Compound	Symmetry	System	Method	Remark	Result	measured
Ga6N5P	P31m, #157	-	PET-OMAD-S (machine-learned potential)	-	elastic constant C44 73.47 GPa; Poisson's ratio (Hill average) 0.258; Vickers hardness (empirical estimate) 13.53 GPa; longitudinal speed of sound in a polycrystal 6.939 km/s; transverse speed of sound in a polycrystal 3.962 km/s; elastic Debye temperature 563.5 K	-
CoCu	Pmm2, #25	+1.5% biaxial strain in the (001) plane, other dimensions held	DFT-PBE	-	net moment 0.8 μB/atom	-
Bi2GaInO6	P-6m2, #187	at 6 GPa	PET-MAD-S 1.6 (machine-learned potential)	-	volume 14 Å³/atom	-
ReS2Te2V	P-6m2, #187	on the lattice of MoReS2Te2	DFT-r2SCAN	-	density of states within about 0.2 eV of the Fermi level 0.686 states/eV per atom	-
CsF2IPb	Pmmm, #47	-	TPSS	doubtful: it includes the strain energy of another functional's geometry	energy of formation -2.1 eV/atom	-
As5Ba10Br4Cl	R-3m, #166	-	PET-OMat-S (machine-learned potential)	-	elastic constant C44 13.17 GPa; Poisson's ratio (Hill average) 0.252; longitudinal speed of sound in a polycrystal 3.045 km/s; transverse speed of sound in a polycrystal 1.753 km/s; elastic Debye temperature 170.1 K	-
AuLaO2	R-3m, #166	at 10 GPa	DFT-PBEsol	-	lattice constant a 3.730 Å; lattice constant c 17.41 Å; density 8.739 g/cm³; mean distance to the nearest neighbour 2.054 Å	-
Li2CdSiO4	C2/m	+2.4% biaxial strain in the (001) plane, other dimensions held	DFT-PBE	-	mean electron mass 0.40 m_e	-
Ge4MgO10Zn	Amm2, #38	-	DFT-r2SCAN	-	shear modulus (Hill average) 76.48 GPa; Young's modulus (Hill average) 202.7 GPa; Poisson's ratio (Hill average) 0.325; longitudinal speed of sound in a polycrystal 7.478 km/s; transverse speed of sound in a polycrystal 3.806 km/s	-
In4Al2P3Sb3	Cm	-	LAK	doubtful: it includes the strain energy of another functional's geometry	energy of formation -0.3 eV/atom	-
cobalt disilicide (CoSi2)	I4/mmm, #139	-	PW91	-	bulk modulus 166 GPa	CoSi2 (Fm-3m): bulk modulus 158 GPa (298 K, 660 A film on Si(100), from fitted C11 and C12, Brillouin scattering)
B5P6Sb	Amm2, #38	on the lattice of AlB5P6	optB88-vdW	-	density of states within about 0.4 eV of the Fermi level 0.281 states/eV per atom	-
FeNi2O4	Fd-3m, #227	+0.8% biaxial strain in the (001) plane	PET-OMAD-S (machine-learned potential)	-	energy relative to the unstrained cell 0.398 meV/atom; mean in-plane stress, positive in tension 0.876 GPa	-
GaAl	R-3m	-	DFT (LDA)	-	volume 16 Å³/atom	-
AgAsO2	C2, #5	+1.5% uniaxial strain along [001]	DFT-PBEsol	-	longest distance from Ag to its first shell of neighbours 2.619 Å; mean transverse strain -0.423 %	-
sodium hexafluoroarsenate(V) (NaAsF6)	Fm-3m, #225	on the lattice of NaSbF6	PW91+SOC	-	calculated band gap 4.9 eV	-
lead(II) metasilicate (PbSiO3)	Pm-3m, #221	+1.6% biaxial strain in the (111) plane	DFT-PBE	-	lattice constant a 3.782 Å; density 8.701 g/cm³; mean distance to the nearest neighbour 2.044 Å; shortest distance from Pb to its first shell of neighbours 2.656 Å; longest distance from Pb to its first shell of neighbours 2.692 Å; strain normal to the (111) plane -0.453 %	unstrained PbSiO3 (monoclinic, P2/c): density 6.49 g/cm³ (293 K)
Mg2GeSiN4	Pc	at 10 GPa	DFT-r2SCAN	-	volume 11 Å³/atom	-
In2SeS	P-6m2	+2% biaxial strain in the (0001) plane, other dimensions held	PBE0@PBE	-	calculated band gap 1.6 eV	-
Al2GaInN4	P-42m, #111	-	WC	-	calculated band gap 1.9 eV	-
KZn2Ga	F-43m	-	DFT-PBEsol	without LO-TO splitting	top optical phonon 204 cm-1	-
Ag3BiO3	R3c, #161	-	MACE-MPA-0 (machine-learned potential)	-	elastic constant C44 6.88 GPa; Poisson's ratio (Hill average) 0.386; longitudinal speed of sound in a polycrystal 1.992 km/s; transverse speed of sound in a polycrystal 0.859 km/s; elastic Debye temperature 109.9 K	-
AsIn2Sb	P-4m2, #115	P-4m2 order with 22% unlike pairs	PET-OMAD-S+D3(BJ) (machine-learned potential)	-	energy relative to the Pmm2 order -1.323 meV/atom	-
Ir4TaTi	F-43m, #216	-	DFT-PBE	-	density 17.19 g/cm³; mean distance to the nearest neighbour 2.718 Å; lattice constant a 7.278 Å; mean distance from the Ir site to its 6 nearest neighbours 2.573 Å	-
AsB2P	P-4m2, #115	-	TASK	-	calculated band gap 1.4 eV	-
Hf3ZrC2N2	Pm	-0.5% uniaxial strain along [001]	DFT-PBEsol	-	volume 12 Å³/atom	-
full-Heusler Fe2MnSi	-	-	PET-OMat-S (machine-learned potential)	-	volume 11 Å³/atom	volume 10.92 Å³/atom (diffraction)
F4HgMg	Cmmm, #65	-0.8% biaxial strain in the (100) plane	DFT (LDA)	-	energy relative to the unstrained cell 1.771 meV/atom; mean in-plane stress, positive in tension -2.045 GPa	-
3R-silver nickel oxide	-	-2.4% uniaxial strain along [11-20]	DFT-PBE	-	lattice constant a 2.984 Å; lattice constant c 18.55 Å; density 7.068 g/cm³; mean distance to the nearest neighbour 1.978 Å; shortest distance from Ni to its first shell of neighbours 1.931 Å; longest distance from Ni to its first shell of neighbours 2.028 Å	unstrained AgNiO2 (R-3m): a = 2.939, c = 18.37 Å (diffraction)
copper monoiodide (CuI)	-	two-dimensional structure	HSEsol	-	calculated band gap 3.4 eV	-
BaO6PbSn2	Amm2, #38	-	DFT-PBE	without LO-TO splitting	top optical phonon 651 cm-1	-
HgY	Pm-3m, #221	-	DFT-PBEsol	-	elastic constant C44 39.73 GPa; melting point 1617 K; Poisson's ratio (Hill average) 0.330; longitudinal speed of sound in a polycrystal 3.392 km/s; transverse speed of sound in a polycrystal 1.708 km/s; elastic Debye temperature 196.0 K	-